Within rev-vdW-DF2, trigonal WMo<sub>3</sub>Se<sub>6</sub>Te<sub>2</sub> (space group P3m1, trigonal) (+1% uniaxial strain along [1-100]) is found to have an atomic volume of 21.8 Å^3/atom.
tetragonal HfWC<sub>2</sub> (space group P4/mmm, tetragonal) was studied in DFT (PBE), where its atomic volume equals 11.3 Å^3/atom.
orthorhombic Ge<sub>3</sub>Si<sub>11</sub> (space group Imm2, orthorhombic) (-1.5% uniaxial strain along [100]) was studied in r2SCAN meta-GGA, where its atomic volume equals 20.5 Å^3/atom.
trigonal WMoN<sub>2</sub> (space group P3m1, trigonal) (+1.5% biaxial strain in the (11-20) plane) was studied in SevenNet-0 (machine-learned potential), where its atomic volume equals 12.1 Å^3/atom.
tetragonal Li<sub>6</sub>CoO<sub>4</sub> (space group P4<sub>2</sub>/nmc, tetragonal) was studied in MACE-MPA-0 (machine-learned potential), where its atomic volume equals 9.3 Å^3/atom.
monoclinic CdMn<sub>2</sub>ZnSe<sub>4</sub> (space group Pm, monoclinic) was studied in DFT (PBE), where its atomic volume equals 25.6 Å^3/atom.
Within rigid-ion Morse (force field), diopside (calcium magnesium disilicate) (-2% biaxial strain in the (001) plane) is found to have an atomic volume of 10.9 Å^3/atom. As measured, unstrained CaMgSi2O6 (C2/c) has a volume of 10.98 Å³/atom (diffraction).
Within DFT (PBEsol), cubic NaLiMn<sub>4</sub>S<sub>8</sub> (space group F-43m, cubic) (+1% biaxial strain in the (110) plane) is found to have an atomic volume of 17.5 Å^3/atom.
Within DFT (PBEsol), SrZrO3 (space group Amm2) (at 1.5 GPa) is found to have an atomic volume of 14.0 Å^3/atom. In experiments on SrZrO3 (Pnma) at ambient pressure, the volume is 13.79 Å³/atom (diffraction).
zinc-blende CdTe (space group F-43m) was studied in AM05, where its atomic volume equals 34.7 Å^3/atom. In the lab, it shows a volume of 34.01 Å³/atom (diffraction).
orthorhombic HCrSe<sub>2</sub> (space group Cmcm, orthorhombic) was studied in DFT (PBEsol), where its atomic volume equals 18.1 Å^3/atom.
rhombohedral MoTi<sub>4</sub>V<sub>2</sub>N<sub>7</sub> (space group R3m, rhombohedral) was studied in DFT (PBE), where its atomic volume equals 9.4 Å^3/atom.
Within DFT (PBE), monoclinic AuFeV<sub>2</sub>O<sub>7</sub> (space group C2, monoclinic) (+1% biaxial strain in the (001) plane) is found to have an atomic volume of 13.5 Å^3/atom.
NaAgLi2H8N4 (space group C2) (+1.2% uniaxial strain along [001]) was studied in DFT (PBEsol), where its atomic volume equals 9.7 Å^3/atom.
tetragonal CoAl<sub>2</sub> (space group I4/mmm, tetragonal) was studied in EAM (force field), where its atomic volume equals 15.2 Å^3/atom.
Within GFN1-xTB (tight binding), rutile (titanium(IV) oxide) (+2.4% biaxial strain in the (100) plane) is found to have an atomic volume of 9.5 Å^3/atom. Measurements on unstrained TiO2 (P42/mnm) find a volume of 10.39 Å³/atom (diffraction).
trigonal FePtNi<sub>2</sub> (space group P-3m1, trigonal) was studied in DFT (PBE), where its atomic volume equals 12.6 Å^3/atom.
monoclinic HfGeSi<sub>4</sub>N<sub>8</sub> (space group Pm, monoclinic) was studied in r2SCAN meta-GGA, where its atomic volume equals 11.7 Å^3/atom.
Within DFT (PBEsol), Sn3S2Se (space group C2/c) is found to have an atomic volume of 24.4 Å^3/atom.
Within DFT (PBEsol), KSnP (space group P63mc) is found to have an atomic volume of 28.8 Å^3/atom.
Within r2SCAN meta-GGA, cubic ScVMnOs (space group F-43m, cubic) (remark: doubtful) is found to have an atomic volume of 15.3 Å^3/atom.
rhombohedral ZrMoN<sub>2</sub> (space group R-3m, rhombohedral) was studied in PET-OMat-S (machine-learned potential), where its atomic volume equals 11.0 Å^3/atom.
Within GFN1-xTB (tight binding), monoclinic SnSi<sub>7</sub> (space group P2<sub>1</sub>/m, monoclinic) (-1.6% uniaxial strain along [001]) is found to have an atomic volume of 22.7 Å^3/atom.
Within DFT (PBEsol), cubic AuZn<sub>3</sub> (space group Pm-3m, cubic) is found to have an atomic volume of 14.3 Å^3/atom. Experiment gives AuZn3 (Pm-3n) a volume of 15.43 Å³/atom (diffraction).